{"formula": "ordered Hg0.2Zn0.8Te", "sg": "I-4, no. 82", "xc": "r2SCAN", "atomic volume [A^3/atom]": 29.8}
{"formula": "CsTh6Al7Ge2Si9", "sg": "Amm2, no. 38", "xc": "r2SCAN", "atomic volume [A^3/atom]": 21.9}
{"formula": "Zn4Re2Te5O26", "sg": "P-3, no. 147", "xc": "r2SCAN+rVV10", "atomic volume [A^3/atom]": 12.2}
{"formula": "CoSc2O4", "sg": "Fd-3m, no. 227", "xc": "r2SCAN+U", "atomic volume [A^3/atom]": 11.9}
{"formula": "RaAcS2", "sg": "I41/amd, no. 141", "xc": "r2SCAN", "atomic volume [A^3/atom]": 31.7}
{"formula": "BaSc2O4", "sg": "Cmcm", "measured": "BaSc2O4 (C2/c): volume 14.05 Å³/atom (diffraction)", "xc": "PBE0", "atomic volume [A^3/atom]": 13.4}
{"formula": "K2PbZnO4", "sg": "P2/c, no. 13", "xc": "r2SCAN", "atomic volume [A^3/atom]": 14.2}
{"formula": "YZrCo2", "sg": "Amm2, no. 38", "xc": "PBEsol", "atomic volume [A^3/atom]": 17.4}
{"formula": "ScCuSb", "sg": "P-6m2, no. 187", "xc": "r2SCAN", "atomic volume [A^3/atom]": 20.1}
{"formula": "GeAs", "sg": "R-3", "xc": "r2SCAN", "atomic volume [A^3/atom]": 37.7}
{"formula": "Hg3(BF4)2ClF3", "sg": "R-3, no. 148", "xc": "HSE06+D3", "atomic volume [A^3/atom]": 14.3}
{"formula": "Sr7Bi8O24", "sg": "P1, no. 1", "xc": "SCAN", "atomic volume [A^3/atom]": 15.5}
{"formula": "Sc3Nb2Bi3", "sg": "P63/mcm, no. 193", "xc": "r2SCAN+rVV10", "atomic volume [A^3/atom]": 22.5}
{"formula": "BaCu2SnS4", "sg": "C2221", "xc": "r2SCAN", "atomic volume [A^3/atom]": 24.3}
{"formula": "CuMgZnTe3", "sg": "P-1, no. 2", "xc": "r2SCAN+rVV10", "atomic volume [A^3/atom]": 26.9}
{"formula": "SrTiN2", "sg": "P4/nmm, no. 129", "xc": "r2SCAN", "atomic volume [A^3/atom]": 14.5}